Simulation summary

CaCdO2 (P4/mmm); r2SCAN; average volume per atom: 13.3 Å3/atom
LaCrF6 (R-3); harmonic phonons (r2SCAN+U, with PBEsol+U's Born charges); lowest q = 0 optical phonon wavenumber at the r2SCAN+U level (negative for an unstable mode): 104 cm⁻¹; r2SCAN+U maximum zone-center phonon frequency without the nonanalytic correction: 580 cm⁻¹; r2SCAN+U frequency of the lowest cell-doubling zone-boundary phonon (imaginary modes listed as negative): 73 cm⁻¹; frequency of the most unstable phonon mode from r²SCAN+U (negative, or 0 if all modes are stable): 0 cm⁻¹; maximum phonon frequency (r2SCAN+U): 634 cm⁻¹; centroid of the r2SCAN+U phonon DOS: 292 cm⁻¹
K2SiP2 (Ibam); r2SCAN+rVV10; pressure coefficient of the mean refractive index: 11.94 10⁻³ per GPa; maximum stress-optic constant C: 28.5 per TPa; maximum acousto-optic figure of merit M2 for longitudinal waves: 17.96 10⁻¹⁵ s³/kg; maximum n⁷p²/(ρv) for Brillouin scattering: 976 10⁻⁹ m² s/kg
Na2SrCdSb2 (Pmc21), temperature: 300; Boltzmann equation in PET-OMat, on a structure that the potential relaxed and DFT didn't; MLIP-BTE fraction of phonon thermal conductivity arising from intermode tunneling at 300 K: 25 %; Γ_4ph/Γ_total of heat-carrying modes (300 K, BTE, ML potential): 15 %; phonon mean free path at 50% cumulative lattice thermal conductivity at 300 K (BTE, machine-learning potential): 7.6 nm
TaNS (Pmmn); r2SCAN+D4; crystal density: 7.17 g/cm³; ΔE vs. competing phases: 0 meV per atom
LaHoO2Te (P4/nmm); r2SCAN; formation energy from the elements: -3.28 eV/atom
CaCd2As2 (P-3m1); DD-RSH-CAM with spin-orbit coupling; theoretical energy gap: 0.96 eV
Sc3BC (R-3m); r2SCAN; formation energy from the elements: -0.59 eV/atom
Y2IrI2 (P-3m1); r2SCAN+rVV10; minimum plasma frequency over polarization directions: 1.11 eV; solar absorptance of a flat surface: 69 %; plasmonic figure of merit −ε′/ε″ at 1550 nm: 0.19; power reflection coefficient at 1550 nm: 46 %; ΔR between polarizations at 1550 nm: 35 points
KSn2As2 (P63/mmc); r2SCAN+rVV10; theoretical energy gap: 0.00 eV
BaMgS2 (Cmc21); r2SCAN, of the electrons alone, at long wavelengths; birefringence δ: 0.025; index of refraction (n): 2.099
PrMgPd2 (P4/mmm); r2SCAN; crystal density: 7.88 g/cm³; total DOS at the Fermi energy: 0.406 per eV per atom
cesium dichloroiodide (R-3m); r2SCAN+rVV10; crystal density: 4.00 g/cm³; ΔE vs. competing phases: -52 meV per atom; atomisation energy per atom: 2.60 eV/atom; vs observed: density 3.86 g/cm³
LiPd3H2 (Pmm2); r2SCAN; average volume per atom: 10.5 Å3/atom
tin tungstate (C2/c); r2SCAN+rVV10 with independent particles and HSE06's gap, at long wavelengths; independent-particle birefringence Δn in the long-wavelength limit: 0.172; index of refraction n(λ → ∞) at the independent-particle level: 2.34
NbGeAs (P4/nmm); r2SCAN; crystal density: 7.82 g/cm³; ΔE vs. competing phases: 22 meV per atom; atomisation energy per atom: 4.90 eV/atom; total DOS at the Fermi energy: 0.31 per eV per atom
KNa3S4 (Pmm2); r2SCAN; crystal density: 1.99 g/cm³; ΔE vs. competing phases: 30 meV per atom; atomisation energy per atom: 3.00 eV/atom
As8O4 (I-42m); r2SCAN with independent particles and HSE06's gap, where absorption reaches 1 per μm (remark: by direct transitions alone, 0.27 eV above the indirect gap); photon energy at α = 1 × 10⁴ cm⁻¹: 1.95 eV
MoGeSi (P4/nmm); r2SCAN; ΔE vs. competing phases: -6 meV per atom; total DOS at the Fermi energy: 0.12 per eV per atom
PtBe2 (Fm-3m); HSE06; average volume per atom: 12.6 Å3/atom
LiZnCrF6 (P42nm); r2SCAN+U; formation energy from the elements: -2.96 eV/atom
thallium monotelluride (Pm-3m); r2SCAN+rVV10; net spin moment: 0.00 μ_B/atom
Li2ZnSn (F-43m); r2SCAN+rVV10; average volume per atom: 16.7 Å3/atom; vs observed: Li2ZnSn (Fm-3m): volume 18.38 Å³/atom (diffraction)
Bi2ZnZrO6 (R3); r2SCAN; average volume per atom: 13.8 Å3/atom
K2Pd3Te4 (Fmmm); r2SCAN+rVV10; electron effective mass: 0.43 mₑ
AgSrO2 (P4/mmm); r2SCAN+rVV10; energy width ΔE of the transparent range above the lowest plasmon resonance: 0.00 eV; width of the photon-energy interval showing hyperbolic behaviour: 1.75 eV; chroma √(a*² + b*²): 36; CIE 1976 lightness (L*): 59; CIELAB red–green component: 28; CIE 1976 colour parameter b*: 22
Ru2B3 (R-3m); r2SCAN; crystal density: 8.32 g/cm³; atomisation energy per atom: 6.50 eV/atom; total DOS at the Fermi energy: 0.249 per eV per atom; vs observed: Ru2B3 (hexagonal, P63/mmc): density 8.32 g/cm³ (theoretical density)
RbPt2B2 (C2/m); PBEsol; crystal density: 7.92 g/cm³; total DOS at the Fermi energy: 0.19 per eV per atom
NaNbO3 (R3c); r2SCAN+rVV10; highest piezoelectric coupling k² for thickness-longitudinal vibration: 32.7 %; largest d33 over all crystal orientations: 72.7 pC/N; maximum longitudinal piezoelectric stress coefficient: 5.59 C m⁻²; maximum e31,f: 6.82 C m⁻²; largest g33 over all crystal orientations: 85.2 mV m/N; largest ratio of the squared effective piezoelectric coefficient e31,f to the absolute permittivity: 57.0 GPa
LaCdAsI2 (R3m); r2SCAN+rVV10, averaged at 300 K; average effective mass of holes: 2.42 mₑ
NbIr2B2 (Cc); r2SCAN, from the Fermi surface; average plasma frequency ωp: 2.45 eV
TaWTe (P4/nmm); r2SCAN+rVV10; net spin moment: 0.00 μ_B/atom